Calculated properties

Compound  Space group  System  Functional  Result
ScPtAl  Pnma  (101) surface  r2SCAN meta-GGA  work function 3.65 eV
Co5Ni  P-62m  -  r²SCAN+rVV10  bulk modulus 236 GPa
triclinic Ag<sub>2</sub>Hf(PO<sub>4</sub>)<sub>2</sub>  P-1  spin-paired calculation  r²SCANh  calculated least direct gap 3.49 eV; density 5.30 g/cm³
CdThMo3O12  P63/m  -  r2SCAN meta-GGA  density 5.14 g/cm³; energy above competing phases -2 meV/atom; cohesive energy 5.85 eV/atom
orthorhombic nickel monosilicide  Pnma  pH: 7  a Pourbaix diagram (r²SCAN, with tabulated energies of ions and oxides)  driving force to decompose in water at pH 7 and 0 V 1.56 eV per atom; share of its atoms other than O and H that dissolve or leave as gas at pH 7 and 0 V 50 %; volume of the solids with oxygen that it turns into at pH 7 and 0 V, over its own 0.0
tetragonal MnNi<sub>14</sub>Al  P4/mmm  -  r2SCAN meta-GGA  formation energy -0.13 eV per atom
monoclinic MnSbSe<sub>4</sub>  P2/m  -  r²SCAN+rVV10  volume 23.7 Å³ per atom
triclinic Mn<sub>4</sub>Fe<sub>3</sub>Al<sub>2</sub>(01-3) surface  P-1  -  r2SCAN meta-GGA  surface energy 1.85 J/m²